{"formula": "MoCo₂Ni", "sg": "I4/mmm", "xc": "PBEsol", "formation energy [eV/atom]": -0.05}
{"formula": "Bi₂SSe₂", "sg": "R3m", "xc": "rev-vdW-DF2", "bulk modulus [GPa]": 36}
{"formula": "Xe", "sg": "P6₃/mmc", "xc": "LDA", "shear modulus (Hill average) [GPa]": 3.44, "Young's modulus (Hill average) [GPa]": 8.83, "energy relative to the fcc structure [meV/atom]": -0.04, "Poisson's ratio (Hill average)": 0.283}
{"formula": "SrCu₂O₂", "sg": "I4₁/amd", "xc": "HSE06", "calculated band gap [eV]": 3.21, "measured": "band gap = 3.34 eV (polycrystal, spectroscopic ellipsometry)"}
{"formula": "C₇H₁₁NO₅", "sg": "P1̄", "xc": "rVV10", "calculated smallest direct gap [eV]": 2.693}
{"formula": "Pb4HgSe5", "sg": "I4/mmm", "xc": "PET-MAD-S 1.6 (machine-learned potential)", "remark": "without LO-TO splitting", "highest zone-center phonon frequency [cm-1]": 164}
{"formula": "AsH₃", "sg": "Ama2", "xc": "CHGNet 0.3.0+D3(BJ) (machine-learned potential)", "volume [Å³/atom]": 11.0}
{"formula": "Co5AlSi4", "sg": "P4/mmm", "xc": "PET-OMat-S (machine-learned potential)", "volume [Å³/atom]": 11.0}